Computed values

pyrophanite (manganese metatitanate)
functional: r2SCANh
unit-cell edge length a: 5.114 Å
c lattice constant: 14.231 Å
expt.: a = 5.155, c = 14.18 Å (pyrophanite, ilmenite type, 298 K, X-ray diffraction)

rock-salt AgBr in Fm-3m
functional: rVV10
unit-cell edge length a: 5.843 Å
expt.: a = 5.78 Å (cubic)

thallous telluride in C2/c
functional: MS2
unit-cell edge length a: 15.647 Å
b: 8.902 Å
c lattice constant: 30.977 Å
lattice angle β: 100.44 deg

pyrite-type PtSb2 in Pa-3
functional: PBE
unit-cell edge length a: 6.555 Å
expt.: a = 6.43 Å (powder X-ray diffraction with silicon standard)